Simulation summary

Calculations on the (010) surface of TaTiSi$_{2}$ (No. 65) (11.1 Å film) with DFT (LDA) yield a vacuum work function of 4.2 eV. Calculations on a thin film exposing the (100) face of IrPtSi$_{2}$ (about 7 Å thick (on the ordered crystal's own axes)) with DFT (LDA) yield a vacuum work function of 5.1 eV. With DFT (LDA), we obtain for the (110) surface of CoTi (No. 221) (12.5 Å film) (remark: doubtful) a vacuum work function of 4.2 eV. Calculations on the (010) surface of ZrTiN$_{2}$ (No. 59) (8.9 Å film) with optB86b-vdW yield a vacuum work function of 2.7 eV. With DFT (PBEsol), we obtain for the (001) surface of NiAu (No. 12) (17.1 Å film) a vacuum work function of 5.3 eV. Calculations on a sheet of WMoTe4 (Pmn21) (2 layers) with DFT (r2SCAN) yield a vacuum work function of 4.5 eV. Calculations on the (10-11) surface of B6P (R-3m) (9.5 Å film) with DFT (PBE) yield a vacuum work function of 5.8 eV. Calculations on the (100) surface of TiSi (titanium monosilicide) (No. 65) (9.1 Å film) with DFT (LDA) yield a vacuum work function of 4.1 eV. Calculations on the (111) surface of Fe (Fm-3m) (9.8 Å film) with DFT (PBEsol) (remark: doubtful) yield a vacuum work function of 5.3 eV. In experiments on Fe (Im-3m), the work function is 4.81 eV ((111) face). Calculations on the (010) surface of TaNbAsP (No. 44) (6.8 Å film) with DFT (LDA) yield a vacuum work function of 4.9 eV. With DFT (r2SCAN), we obtain for the (110) surface of Hf$_{6}$C$_{5}$ (No. 12) (9.4 Å film) a vacuum work function of 2.9 eV. With PBE+D3(BJ), we obtain for the (110) surface of Au (Fm-3m) (13.3 Å film) a vacuum work function of 5.0 eV. In the lab, the (110) surface of Au (Fm-3m) shows a work function of 5.37 eV (fcc, (110) face). Calculations on the (110) surface of B2 SrCd (16.9 Å film) with DFT (PBEsol) yield a vacuum work function of 2.9 eV. With DFT (r2SCAN), we obtain for the (100) surface of CoNiSi$_{4}$ (No. 12) (18.5 Å film) a vacuum work function of 5.0 eV. Calculations on the (10-10) surface of Zr$_{2}$NbC$_{2}$N (No. 164) (8.4 Å film) with DFT (PBEsol) yield a vacuum work function of 3.7 eV. Calculations on a free-standing 2D crystal of RuOCl$_{2}$ (No. 71) (1 layer) with DFT (LDA) yield a vacuum work function of 5.9 eV.